When SrPdGa3 [I4mm] is calculated with PET-OMat-S (machine-learned potential) (remark: without LO-TO splitting), the highest-frequency Γ mode without LO–TO splitting is 191 cm⁻¹. When Zn5Cu4 [I4/mmm] (at 16 GPa) is calculated with r²SCAN (remark: without LO-TO splitting), the highest-frequency Γ mode without LO–TO splitting is 247 cm⁻¹. We ran GGA-PBEsol on CaCo2SiSb [I4mm] ((001) biaxial strain, ε = +1.2%) (remark: without LO-TO splitting) and found that its highest-frequency Γ mode without LO–TO splitting is 386 cm⁻¹. When Cd3SnSe4 [I-42m] (ε_[100] = +2%, uniaxial) is calculated with MACE-MPA-0 (machine-learned potential) (remark: without LO-TO splitting), the highest-frequency Γ mode without LO–TO splitting is 152 cm⁻¹. We ran MACE-MPA-0 (machine-learned potential) on Au3Cu5 [Cmmm] (+2.4% biaxial strain in the (001) plane) (remark: without LO-TO splitting) and found that its highest-frequency Γ mode without LO–TO splitting is 187 cm⁻¹. We ran PET-OMat-S (machine-learned potential) on LaYCo [Immm] (at 8 GPa) (remark: without LO-TO splitting) and found that its highest-frequency Γ mode without LO–TO splitting is 204 cm⁻¹. We ran GGA-PBEsol on W4Si3Ge5 [Imm2] (remark: without LO-TO splitting) and found that its highest-frequency Γ mode without LO–TO splitting is 363 cm⁻¹. We ran MACE-MPA-0 (machine-learned potential) on Pt3Al [Pm-3m] (ε_[111] = -0.75%, uniaxial) (remark: without LO-TO splitting) and found that its highest-frequency Γ mode without LO–TO splitting is 197 cm⁻¹. When Na2MgTiSe4 [I-4] (at 1 GPa) is calculated with r²SCAN (remark: without LO-TO splitting), the highest-frequency Γ mode without LO–TO splitting is 346 cm⁻¹. We ran HSE on γ′-NbCo3 (remark: without LO-TO splitting) and found that its highest-frequency Γ mode without LO–TO splitting is 303 cm⁻¹. We ran GGA-PBEsol on CsAuC2 [P42/mmc] (remark: without LO-TO splitting) and found that its highest-frequency Γ mode without LO–TO splitting is 1993 cm⁻¹. Measurements on CsAuC2 (P4/mmm) find a highest zone-centre phonon of 1993 cm⁻¹ (powder, Raman). We ran SevenNet-0 (machine-learned potential) on LiYPdSn [F-43m] (remark: without LO-TO splitting) and found that its highest-frequency Γ mode without LO–TO splitting is 312 cm⁻¹. When MoGa [Cmcm] is calculated with r²SCAN (remark: without LO-TO splitting), the highest-frequency Γ mode without LO–TO splitting is 270 cm⁻¹. We ran HSE on In2Al2P3Sb [R3m] ((11-20) biaxial strain, ε = +1%) (remark: without LO-TO splitting) and found that its highest-frequency Γ mode without LO–TO splitting is 433 cm⁻¹. We ran r²SCAN on CoGe2 [Cmce] (+1.8% shear strain between [001] and [100]) (remark: without LO-TO splitting) and found that its highest-frequency Γ mode without LO–TO splitting is 294 cm⁻¹. We ran r2SCAN+D3(BJ) on ZrW2O8 [P-3m1] (remark: without LO-TO splitting) and found that its highest-frequency Γ mode without LO–TO splitting is 1052 cm⁻¹. When ZrW2O8 (P213) is measured, the highest zone-centre phonon is 1030 cm⁻¹ (powder, 298 K, Raman). When KGaGeSeS3 [P1] is calculated with SevenNet-l3i5 (machine-learned potential) (remark: without LO-TO splitting), the highest-frequency Γ mode without LO–TO splitting is 357 cm⁻¹. When NaAgHgSiTe4 [I-4] is calculated with PET-OMat-S (machine-learned potential) (remark: without LO-TO splitting), the highest-frequency Γ mode without LO–TO splitting is 328 cm⁻¹. When BaCaNb2O6 [Fm-3m] (at 7.5 GPa) is calculated with PET-OMat-S (machine-learned potential) (remark: without LO-TO splitting), the highest-frequency Γ mode without LO–TO splitting is 830 cm⁻¹. We ran r²SCAN on Ga2AlPAs2 [P3m1] ((0001) biaxial strain, ε = +1.5%) (remark: without LO-TO splitting) and found that its highest-frequency Γ mode without LO–TO splitting is 399 cm⁻¹. We ran GGA-PBEsol on SrPbF6 [R-3] (remark: without LO-TO splitting) and found that its highest-frequency Γ mode without LO–TO splitting is 500 cm⁻¹. We ran PET-OMAD-S (machine-learned potential) on Zr3Cd3Cu2 [P-62m] (remark: doubtful: it relaxed to a cell whose proportions differ from the given one's by over 8%; without LO-TO splitting) and found that its highest-frequency Γ mode without LO–TO splitting is 209 cm⁻¹. We ran GGA-PBEsol on Cs2PdH4 [P42/mnm] (remark: without LO-TO splitting) and found that its highest-frequency Γ mode without LO–TO splitting is 1866 cm⁻¹. When SrCu2SiS4 [I-42m] is calculated with SevenNet-0 (machine-learned potential) (remark: without LO-TO splitting), the highest-frequency Γ mode without LO–TO splitting is 466 cm⁻¹.